Q: What does r²SCAN+U give for Mn₃Fe₉O₁₆ (P2₁/m)?
A: The compression modulus is 174 GPa.

Task: estimate the DFT-r2SCAN result for BaYCu₂O₅ (P4/mmm).
Answer: compression modulus 147 GPa

Q: What does DFT-r2SCAN give for Mn₂FeGa (Cmcm)?
A: The compression modulus is 113 GPa.

Q: What does r²SCAN+rVV10 give for Cd₃SeS₂ (Cc)?
A: The compression modulus is 60 GPa.

Task: estimate the r²SCAN+rVV10 result for HgBeSe₂ (I4̄2d).
Answer: compression modulus 66 GPa

Q: What does r²SCAN+rVV10 give for anti-Ruddlesden-Popper Ca₄Sb₂O?
A: The compression modulus is 55 GPa.

Task: estimate the DFT-r2SCAN result for BeCN₂ (Cc).
Answer: compression modulus 213 GPa

Task: estimate the r²SCAN+U+rVV10 result for Fe₁₀O₁₃(OH)₂Br₂ (C2).
Answer: compression modulus 41 GPa

Q: What does r²SCAN+U give for AlMo2(BO3)3 (P321)?
A: The compression modulus is 203 GPa.

Task: estimate the DFT-r2SCAN result for α-MnTe (P6₃/mmc).
Answer: compression modulus 54 GPa
Experiment gives MnTe (P63/mmc) a bulk modulus of 54 GPa.

Q: What does r²SCAN+rVV10 give for CrO₂ (Pmmn)?
A: The compression modulus is 85 GPa.
In experiments on CrO2 (P42/mnm), the bulk modulus is 235 GPa (powder, high-pressure X-ray diffraction).

Q: What does DFT-r2SCAN give for Zr₃VPd₄Pb₄ (P4̄3m)?
A: The compression modulus is 113 GPa.

Task: estimate the DFT-r2SCAN result for TiW3N4 (C2).
Answer: compression modulus 380 GPa

Task: estimate the DFT-r2SCAN result for Fe₈Ni (P6₃/mmc).
Answer: compression modulus 164 GPa

Task: estimate the r²SCAN+rVV10 result for P₂O₅ (Pmn2₁).
Answer: compression modulus 48 GPa
In experiments on P2O5 (amorphous), the bulk modulus is 24.8 GPa (293 K).

Task: estimate the DFT-PBEsol result for Cr₇Ge (P4̄m2).
Answer: compression modulus 221 GPa

Q: What does r²SCAN+rVV10 give for MgTe (P6₃/mmc)?
A: The compression modulus is 41 GPa.

Q: What does r²SCAN+U give for LiNiAl₂O₄ (C2/m)?
A: The compression modulus is 162 GPa.

Q: What does r²SCAN+U give for MnAlF₇ (P2₁/c)?
A: The compression modulus is 24 GPa.

Task: estimate the DFT-PBEsol result for Sc₂MgFeRh₂ (P3̄m1).
Answer: compression modulus 123 GPa

Task: estimate the r²SCAN+rVV10 result for NaSrSb (P6₃/mmc).
Answer: compression modulus 32 GPa

Q: What does DFT-r2SCAN give for Mn₃Fe₃BAs₂ (P6̄2m)?
A: The compression modulus is 152 GPa.

Q: What does r²SCAN+U give for Y₂MnMoO₆ (P2₁/c)?
A: The compression modulus is 164 GPa.

Task: estimate the r²SCAN+rVV10 result for γ-NaAlO₂.
Answer: compression modulus 86 GPa

Q: What does r²SCAN+U give for V₂NF₃ (P4/mmm)?
A: The compression modulus is 164 GPa.

Q: What does DFT-r2SCAN give for NaFe₄N₄ (I4/m)?
A: The compression modulus is 107 GPa.

Task: estimate the DFT-r2SCAN result for Sn2ClF3 (P213).
Answer: compression modulus 21 GPa

Q: What does DFT-r2SCAN give for MgAl₂O₄ (I4̄)?
A: The compression modulus is 111 GPa.
As measured, MgAl2O4 (spinel, Fd-3m) has a bulk modulus of 202 GPa (adiabatic).

Task: estimate the r²SCAN+U+rVV10 result for FeOBr (P3m1).
Answer: compression modulus 54 GPa

Q: What does DFT-PBEsol give for NaSrNb₃Te₃O₁₈ (P3̄m1)?
A: The compression modulus is 97 GPa.

Task: estimate the DFT-r2SCAN result for MnNi₂Al₃ (P3̄m1).
Answer: compression modulus 142 GPa

Q: What does DFT-r2SCAN give for Pt₂CoAl (P4/mmm)?
A: The compression modulus is 213 GPa.